## zinc tin nitride (R3m)
PBEsol+D3(BJ) results
energy of formation: 0.0 eV per atom

## Cu2Cd2MgO5 (Cm)
r²SCAN results
remark: not the ground state
energy of formation: -1.3 eV per atom

## Hf4TiNbN6 (P3m1)
PET-OMat-S (machine-learned potential) results
energy of formation: -1.7 eV per atom

## WTa2Te3S3 (Cm)
optPBE-vdW results
energy of formation: -0.6 eV per atom

## Ag3V (I4/mmm)
PBEsol results
remark: not the ground state
energy of formation: 0.3 eV per atom

## Sn2TiS6 (R-3)
HSE06+D3(BJ) results
remark: doubtful: it includes the strain energy of another functional's geometry
energy of formation: -0.8 eV per atom

## SrPtBr6 (R-3)
PBEsol results
energy of formation: -1.1 eV per atom

## Ir2V3 (P4/mmm)
AM05 results
remark: doubtful: it includes the strain energy of another functional's geometry
energy of formation: -0.4 eV per atom

## SnGe3Si10 (R3m)
PET-MAD-S 1.6 (machine-learned potential) results
energy of formation: 0.0 eV per atom

## Sb4SeSTe4 (Pm)
rev-vdW-DF2 results
energy of formation: -0.2 eV per atom

## strontium thioindate (I422)
PET-MAD-S 1.6 (machine-learned potential) results
energy of formation: -1.3 eV per atom

## Mg2Fe3In (R-3m)
PET-OMat-S (machine-learned potential) results
energy of formation: 0.1 eV per atom

## CuSbTe (Pmn21)
r²SCAN results
energy of formation: 0.0 eV per atom

## Sc4InAl2N7 (R-3m)
r²SCAN results
energy of formation: -1.6 eV per atom

## BeNaAs (P4/nmm)
MS2 results
remark: doubtful: it includes the strain energy of another functional's geometry
energy of formation: -0.4 eV per atom

## InAcOSe2 (P4/nmm)
MACE-MPA-0 (machine-learned potential) results
energy of formation: -1.8 eV per atom

## NbTaS5 (Immm)
MACE-MPA-0 (machine-learned potential) results
energy of formation: -0.6 eV per atom

## Zr7Y (Immm)
PBEsol results
energy of formation: 0.0 eV per atom

## ScAgNiGa (F-43m)
PBEsol results
energy of formation: -0.4 eV per atom

## Mo2CrSi2C5 (P3m1)
MS2 results
remark: doubtful: it includes the strain energy of another functional's geometry
energy of formation: 0.4 eV per atom

## Sn3Y5 (P63/mcm)
r²SCAN results
energy of formation: -0.9 eV per atom
lab value: formation enthalpy -582.4 kJ/mol, or -0.7545 eV/atom (calorimetry)

## ScBiS3 (P-1)
PBEsol results
energy of formation: -1.1 eV per atom

## MoWO4 (Amm2)
r2SCAN+rVV10 results
energy of formation: -2.1 eV per atom

## Zr2Sr3O7 (I4/mmm)
vdW-DF2 results
remark: doubtful: it includes the strain energy of another functional's geometry
energy of formation: -3.6 eV per atom